At the r2SCAN+rVV10 level, Zr<sub>6</sub>CO<sub>2</sub> (P-31m) shows a bulk modulus K of 169 GPa. At the r2SCAN+U level, Cu<sub>4</sub>Mo<sub>5</sub>O<sub>17</sub> (P-1) shows a bulk modulus K of 78 GPa. At the r2SCAN level, MgZr4O9 (C2/m) shows a bulk modulus K of 171 GPa. According to r2SCAN, Cr3Si-type Nb<sub>3</sub>Rh has a bulk modulus K of 214 GPa. According to PBEsol, Ti<sub>6</sub>AlSb (Pm-3) has a bulk modulus K of 124 GPa. At the r2SCAN level, Nb<sub>5</sub>Si<sub>3</sub>B (P6<sub>3</sub>/mcm) shows a bulk modulus K of 213 GPa. At the r2SCAN level, In<sub>9</sub>As<sub>8</sub>N (P1) shows a bulk modulus K of 62 GPa. At the PBEsol level, La<sub>16</sub>MnCu<sub>15</sub>Sb<sub>32</sub> (I-42m) shows a bulk modulus K of 74 GPa. According to r2SCAN+rVV10, Mg<sub>2</sub>Ga<sub>4</sub>Ge (I4/mmm) has a bulk modulus K of 64 GPa. According to r2SCAN+U, BiCu<sub>2</sub>O<sub>4</sub> (I4<sub>1</sub>/a) has a bulk modulus K of 156 GPa. At the r2SCAN level, MnFeAl4 (P4/mmm) (no spin) shows a bulk modulus K of 159 GPa. According to r2SCAN+rVV10, Mg<sub>2</sub>ZnO<sub>3</sub> (Immm) has a bulk modulus K of 178 GPa. At the r2SCAN+rVV10 level, TlAuBr4 (C2/c) shows a bulk modulus K of 18 GPa. According to r2SCAN, Sr<sub>23</sub>Ca<sub>8</sub>MoO<sub>32</sub> (P4/mmm) has a bulk modulus K of 98 GPa. At the r2SCAN level, Gd<sub>3</sub>V<sub>2</sub>N<sub>6</sub> (I4/mmm) shows a bulk modulus K of 186 GPa. At the r2SCAN level, CaAg<sub>2</sub>Cd<sub>9</sub> (I4<sub>1</sub>/amd) shows a bulk modulus K of 62 GPa. According to r2SCAN+rVV10, Ag3Sn2Si3P6 (I-43m) has a bulk modulus K of 80 GPa. At the r2SCAN level, LiAuGa (P6<sub>3</sub>/mmc) shows a bulk modulus K of 77 GPa. According to PBEsol, Ti<sub>5</sub>Al<sub>2</sub>C<sub>3</sub> MAX phase has a bulk modulus K of 158 GPa. According to r2SCAN, BeGa<sub>2</sub>GeN<sub>4</sub> (I-42m) has a bulk modulus K of 200 GPa. According to r2SCAN, InGa<sub>3</sub>O<sub>6</sub> (Cm) has a bulk modulus K of 164 GPa. At the r2SCAN level, Mn<sub>5</sub>Rh (Cmmm) shows a bulk modulus K of 100 GPa. According to r2SCAN, zinc-blende magnesium selenide has a bulk modulus K of 50 GPa. Measurements on MgSe (Fm-3m) find a bulk modulus of 62.8 GPa (powder, energy-dispersive X-ray diffraction under pressure). According to r2SCAN+rVV10, Sc<sub>3</sub>RuC<sub>4</sub> (Immm) has a bulk modulus K of 197 GPa. According to PBEsol, monoclinic indium vanadate (C2/m) has a bulk modulus K of 124 GPa. As measured, InVO4 (CrVO4-type, Cmcm) has a bulk modulus of 69 GPa. At the r2SCAN+rVV10 level, InGeSe<sub>3</sub> (P-31m) shows a bulk modulus K of 32 GPa. According to r2SCAN+U, trigonal RbK₂GdV₂O₈ (P3̄m1) has a bulk modulus K of 49 GPa. At the r2SCAN level, Mn5Co3 (P4/mmm) shows a bulk modulus K of 145 GPa. At the r2SCAN+U level, LuCuO<sub>3</sub> (Pnma) shows a bulk modulus K of 152 GPa. According to r2SCAN, MgCd3Se4 (P-43m) has a bulk modulus K of 51 GPa. At the r2SCAN level, Hf<sub>5</sub>C<sub>4</sub>O (C2/m) shows a bulk modulus K of 240 GPa. At the r2SCAN+rVV10 level, Nb<sub>2</sub>Se<sub>3</sub> (P2<sub>1</sub>/m) shows a bulk modulus K of 81 GPa.